Within HSE06, Sr2CaI6 in P42/mnm is found to have a calculated band-gap energy of 4.67 eV.

Within an optimally tuned hybrid with spin-orbit coupling, ThNF in R-3m is found to have a calculated band-gap energy of 3.56 eV. When it is measured, the band gap is 3.0 eV (approximate experimental value).

Within DD-r2SCANH, KNO in C2/m is found to have a calculated band-gap energy of 7.21 eV.

Within HSE06, BaAgP in I41md is found to have a calculated band-gap energy of 0.84 eV.

Na2Ni3RuO8 in C2/m was studied in r2SCAN+U, where its calculated band-gap energy equals 0.00 eV.

Within PBE, marcasite-type OsN2 is found to have a calculated band-gap energy of 0.00 eV.

Within r2SCAN, ZnTiF6 in R-3 (no spin) is found to have a calculated band-gap energy of 4.64 eV.

Within r2SCAN+U+rVV10, MnVO4 in C2/m is found to have a calculated band-gap energy of 1.59 eV.

LuMn3CoB in P6/mmm was studied in r2SCAN, where its calculated band-gap energy equals 0.00 eV.

Sc2HfCo2 in I4/mmm was studied in PBE, where its calculated band-gap energy equals 0.00 eV.

B3Se2S3I4 in P2/m was studied in HSE06, where its calculated band-gap energy equals 1.25 eV.

Na2SrBi2O5 in P1 was studied in HSE06, where its calculated band-gap energy equals 3.12 eV.

Within r2SCAN, Ba2CoSbO6 in R-3m is found to have a calculated band-gap energy of 0.00 eV.

Ca3Y4Te5Br8 in C2/m was studied in HSE06, where its calculated band-gap energy equals 1.61 eV.

KCaAs in F-43m was studied in HSE06, where its calculated band-gap energy equals 1.99 eV.

TlBe2F5 in P31m was studied in r2SCAN+rVV10, where its calculated band-gap energy equals 4.98 eV.

SrIBr in P-62m was studied in HSE06, where its calculated band-gap energy equals 4.60 eV. Experimentally, SrIBr (Pnma) has an optical gap of 5.7 eV (78 K).

CrVO4-type TiPO4 in Cmcm was studied in HSE06, where its calculated band-gap energy equals 3.13 eV.

Tm6In2B in Fm-3m was studied in r2SCAN (remark: 4f levels left out), where its calculated band-gap energy equals 0.00 eV.

Within r2SCAN, FeAl2CrO6 in R3 is found to have a calculated band-gap energy of 1.38 eV.

La3AcN2Te3 in Cm was studied in HSE06 with spin-orbit coupling, where its calculated band-gap energy equals 1.37 eV.

Within r2SCAN, Lu3Pd2Al4 in P-62m is found to have a calculated band-gap energy of 0.00 eV.

Sr2HfZrO6 in P21/c was studied in r2SCAN, where its calculated band-gap energy equals 4.51 eV.

Within HSE06, AgAsP3Br in P21 is found to have a calculated band-gap energy of 1.10 eV.